Simulation summary

Task: estimate the rVV10 result for C2H3As (Cmc21).
Answer: V/N 14 Å³ per atom

Q: What does DFT (PBEsol) give for Cl1 Fe1 K1 O6 (P312) (under 5 GPa pressure)?
A: The V/N is 12 Å³ per atom.

Q: What does DFT (r2SCAN) give for P3 Ta1 V2 (Immm) (under 3 GPa pressure)?
A: The V/N is 14 Å³ per atom.

Task: estimate the MACE-MPA-0+D3(BJ) (machine-learned potential) result for Mo2 S2 Se1 Te1 (P3m1).
Answer: V/N 20 Å³ per atom

Task: estimate the PET-OMAD-S (machine-learned potential) result for La3SnN2 (I4/mmm) (at 2 GPa).
Answer: V/N 24 Å³ per atom

Task: estimate the MACE-MPA-0 (machine-learned potential) result for Pt4S (P-421c) (at 5 GPa).
Answer: V/N 15 Å³ per atom

Task: estimate the DFT (PBEsol) result for 21H-carborundum (-1.5% equibiaxial strain in (0001)).
Answer: V/N 10 Å³ per atom
In the lab, unstrained SiC (R3m) shows a volume of 10.33 Å³/atom (diffraction).

Q: What does PET-OMAD-S (machine-learned potential) give for Ga1 In3 Se1 Te3 (Cm) (uniaxially strained by -0.75% along [010])?
A: The V/N is 27 Å³ per atom.

Q: What does DFT (PBEsol) give for CdTiO3 (cadmium titanium oxide) (Pnma)?
A: The V/N is 11 Å³ per atom.
When CdTiO3 (Pna21) is measured, the volume is 11.03 Å³/atom (diffraction).

Q: What does DFT (PBEsol) give for NiAs-type scandium monotelluride?
A: The V/N is 24 Å³ per atom.

Q: What does DFT (r2SCAN) give for Bi1 Ca2 Ir1 O6 (R-3)?
A: The V/N is 13 Å³ per atom.

Task: estimate the r²SCAN+D3(BJ) result for C12H4F4Cl2O2 (P-1).
Answer: V/N 12 Å³ per atom

Q: What does PET-MAD-S 1.6+D3(BJ) (machine-learned potential) give for C22H12S4 (P-1) (at 1 GPa)?
A: The V/N is 10 Å³ per atom.
Experiment gives C22H12S4 (P-1) at ambient pressure a volume of 10.92 Å³/atom (93 K, diffraction).

Task: estimate the PET-OMAD-S (machine-learned potential) result for Au2SnSb (R-3m).
Answer: V/N 22 Å³ per atom

Q: What does hybrid DFT (HSE06) give for Ba2 Cu1 Pd3 Zn4 (C222) (uniaxially strained by -1% along [100])?
A: The V/N is 22 Å³ per atom.

Task: estimate the hybrid DFT (HSE06) result for NaCl-type zinc telluride.
Answer: V/N 24 Å³ per atom
Experimentally, ZnTe (F-43m) has a volume of 28.08 Å³/atom (diffraction).